Zn7S4Se3 (R3m, no. 160), +1.6% (0001) biaxial strain by r2SCAN meta-GGA => theoretical lowest direct band-gap energy E_dir 1.972 eV
CdZnSi2S6 (R3, no. 146), applied [11-20]–[1-100] shear of +1.12% by RPBE => theoretical lowest direct band-gap energy E_dir 1.659 eV
Pb2Hg3S5 (I-4m2, no. 119), -3% (001) biaxial strain by GGA-PBE => theoretical lowest direct band-gap energy E_dir 0.583 eV
BeZnSeTe (P3m1, no. 156) by HSE06@PBE => theoretical lowest direct band-gap energy E_dir 2.094 eV
molybdenum diselenide, two-dimensional structure, biaxial strain ε_∥ = -2% by LAK => theoretical lowest direct band-gap energy E_dir 1.689 eV
ScGaO3 (R3c, no. 161), +1% (0001) biaxial strain by GGA-PBE => theoretical lowest direct band-gap energy E_dir 3.433 eV
PbSrZr2O6 (Cmmm, no. 65) by GGA-PBEsol => theoretical lowest direct band-gap energy E_dir 3.097 eV
Sr2SnGeF8 (P4mm, no. 99) by rVV10 => theoretical lowest direct band-gap energy E_dir 3.663 eV
Al4PAs3 (Amm2, no. 38) by GW (G0W0 from PBEsol) => theoretical lowest direct band-gap energy E_dir 1.990 eV
SnZnO2 (P4mm, no. 99) by HSE06@PBE => theoretical lowest direct band-gap energy E_dir 2.585 eV
Sn2GeSi3N8 (Pm, no. 6), +3.6% (001) biaxial strain by HSE06@PBE => theoretical lowest direct band-gap energy E_dir 3.195 eV
half-Heusler HfPdSn by GGA-PBE => theoretical lowest direct band-gap energy E_dir 1.284 eV
CdHgS2 (P3m1, no. 156), -1.2% (10-10) biaxial strain by GGA-PBEsol (remark: doubtful: the gap is so narrow that the bands may be crossed or inverted) => theoretical lowest direct band-gap energy E_dir 0.142 eV
PbGeO2 (P4/nmm, no. 129) by r2SCAN meta-GGA => theoretical lowest direct band-gap energy E_dir 1.905 eV
Zn2SSe (P-4m2) by HSE06@PBE => theoretical lowest direct band-gap energy E_dir 2.753 eV
Ga2AlInO6 (R3, no. 146), -2% (0001) biaxial strain by HSE06@PBE => theoretical lowest direct band-gap energy E_dir 4.330 eV
cubic barium fluoride by GGA-PBEsol => theoretical lowest direct band-gap energy E_dir 6.756 eV [expt.: smallest direct gap = 11.0 eV (far-UV reflectance)]
cubic calcium zirconate (Pm-3m, no. 221) by GW (G0W0 from LDA) => theoretical lowest direct band-gap energy E_dir 5.591 eV
Cs2CdSnCl6 (P4/mmm, no. 123), fixed Cs2PbSnCl6 cell by HSE06@PBE => theoretical lowest direct band-gap energy E_dir 2.397 eV
SnGe4SeTe4 (Cm, no. 8) by GGA-PBEsol => theoretical lowest direct band-gap energy E_dir 0.326 eV
Ba4HfSn3O12 (Im-3m, no. 229) by GGA-PBE => theoretical lowest direct band-gap energy E_dir 2.012 eV
HfPtS4 (P2/m, no. 10) by GW (G0W0 from PBE) => theoretical lowest direct band-gap energy E_dir 1.494 eV
PbSnHfTiO6 (F-43m, no. 216), at a pressure of 9 GPa by WC => theoretical lowest direct band-gap energy E_dir 2.003 eV
SnSiSe4 (C2, no. 5), (001) biaxial strain, ε_∥ = +1%, ε_⊥ = 0 by HSE06@PBE => theoretical lowest direct band-gap energy E_dir 1.783 eV
Pb2HfSnO6 (P4/mmm) by r2SCAN meta-GGA => theoretical lowest direct band-gap energy E_dir 2.917 eV
InAlN2 (R-3m, no. 166), fixed ScAlN2 cell by GGA-PBEsol => theoretical lowest direct band-gap energy E_dir 2.614 eV [expt.: Al0.5In0.5N (alloy, wurtzite, P63mc): optical gap = 2.56 eV (film, sputtered on sapphire, degenerate n-type 10^20-10^21 cm-3, Burstein-Moss shifted)]
platinum diselenide, two-dimensional structure by r2SCAN meta-GGA => theoretical lowest direct band-gap energy E_dir 1.700 eV
Al2AsSb (R3m), +2% uniaxial strain along [11-20] by GGA-PBE => theoretical lowest direct band-gap energy E_dir 0.231 eV
Sc2InGaO6 (P-6m2, no. 187) by rSCAN => theoretical lowest direct band-gap energy E_dir 2.905 eV
PbBr2 (Pnma), +1% uniaxial strain along [100] by HSE06@PBE => theoretical lowest direct band-gap energy E_dir 3.372 eV
MgCdS2 (R3m, no. 160), (0001) biaxial strain, ε_∥ = +2%, ε_⊥ = 0 by GGA-PBEsol => theoretical lowest direct band-gap energy E_dir 1.741 eV
TaVO5 (Cm, no. 8) by PBEsol0 => theoretical lowest direct band-gap energy E_dir 3.921 eV